Simulation summary

Ba$_2$TaO$_3$N (#129) / PBE / density: 7.39 g/cm³ / energy above competing phases: 43 meV/atom / cohesive energy: 6.18 eV/atom
Mn$_5$FeP$_3$ (#40), spin polarisation off / PBE / volume: 11.0 Å³ per atom
ScFeCo (Cmcm) / PBE / largest atomic moment: 2.08 μB / magnetisation: 0.73 T / size of the spin polarisation at Fermi level: 35 % / lead of parallel spins over the best other order: 62 meV per magnetic atom
titanium(III) oxide (#15) / r²SCAN+U / calculated band gap: 0.86 eV [measured: Ti2O3 (corundum, R-3c): band gap 0.2 eV (optical conductivity)]
PbCu2Mn2Fe2S7 (C2) / r2SCAN / net magnetic moment: 0.00 μB per atom
MnCl3 (C2/c) / r²SCAN+U / formation energy: -1.17 eV per atom
Ag$_2$ZrS$_3$ (#157) / HSEsol / calculated least direct gap: 2.17 eV / density: 5.33 g/cm³ / energy above competing phases: 21 meV/atom
titanite-type CaSi$_2$O$_5$ / PBE / bulk modulus: 161 GPa [measured: bulk modulus 178.2 GPa (single crystal, single-crystal X-ray diffraction to 5.9 GPa)]
lithium perrhenate (#36) / r²SCAN+U / formation energy: -2.08 eV per atom [measured: LiReO4 (phase not stated): formation enthalpy -1060.4 kJ/mol (298.15 K)]
Cs$_2$LiYF$_6$ (#225) / DD-r²SCANH with spin-orbit coupling / excess of the least direct gap over the band gap by DD-r2SCANH: 0.00 eV
zinc cyanamide (#122) / r²SCAN+D4 / formation energy: -0.17 eV per atom
SrMg$_2$N$_2$ (#164) / r2SCAN / electronic permittivity by r2SCAN: 5.35
Bi2HfTeO7 (P1) / r²SCAN+D3 / volume: 15.0 Å³ per atom
RbKTc$_2$Cl$_6$ (#225) / r2SCAN / net magnetic moment: 0.00 μB per atom
Pb$_2$Mg$_5$Se$_7$ (#166) / Slack's formula on r²SCAN+rVV10's elastic constants / lattice thermal conductivity at 300 K by Slack's formula: 5.0 W/(m K)
CsTcBr$_3$ (#221) / r²SCAN+rVV10 / calculated band gap: 1.64 eV
Tl2PtS2 (Pbam) / r²SCAN+rVV10, under hydrostatic pressure / bulk modulus under hydrostatic pressure: 48 GPa
rhombohedral LaFeO3 (R-3c) / r²SCAN+U+rVV10 / net magnetic moment: 0.00 μB per atom [measured: LaFeO3 (orthorhombic perovskite, Pnma): saturation moment per atom 0.0088 μB (single crystal, in a saturating field, weak ferromagnetic moment of canted antiferromagnet)]
K$_3$Sc$_3$Zr$_2$O$_{10}$ (#63), compare: mixture / LDA / volume in LDA: 14.70 Å³ per atom / formation energy in LDA: -3.340 eV per atom
Hf$_3$TeS$_5$ (#156) / r2SCAN / density: 6.10 g/cm³ / energy above competing phases: 24 meV/atom / cohesive energy: 5.66 eV/atom / states at Fermi level: 0.16 per eV per atom
BaCeW$_2$N$_6$ (#38) / r2SCAN / density: 8.61 g/cm³ / energy above competing phases: -19 meV/atom / cohesive energy: 6.11 eV/atom
Ti$_7$Mo$_2$Al$_5$ (#166) / PBE / density: 4.88 g/cm³ / energy above competing phases: 22 meV/atom / cohesive energy: 5.13 eV/atom / states at Fermi level: 0.59 per eV per atom
HfCo$_2$Si$_2$ (#139) / PBE / density: 8.75 g/cm³ / energy above competing phases: 0 meV/atom / cohesive energy: 5.87 eV/atom / states at Fermi level: 0.50 per eV per atom
CsAsO$_3$ (#36) / r2SCAN / volume: 21.8 Å³ per atom
KMo$_3$Se$_3$ (#176) / r²SCAN+rVV10 / density: 5.92 g/cm³ / energy above competing phases: -114 meV/atom / cohesive energy: 4.69 eV/atom
Zr$_2$BeP$_2$ (#194) / r2SCAN / volume: 15.6 Å³ per atom
BiSb3Cl2 (Pnma) / HSEsol / formation energy: -0.40 eV per atom
Sr2BN2H (R-3m) / r2SCAN / formation energy: -1.07 eV per atom
CsFeBr$_4$ (#2) / r²SCAN+rVV10 / net magnetic moment: 0.00 μB per atom
LaCoGe (I41md) / PBE / shear modulus: 28 GPa / Young's modulus: 76 GPa
CdInAlTe$_4$ (#7) / r2SCAN / density: 5.19 g/cm³ / cohesive energy: 2.85 eV/atom
Cr$_3$TeCl$_7$ (#156) / r²SCAN+rVV10 / density: 3.41 g/cm³ / cohesive energy: 3.49 eV/atom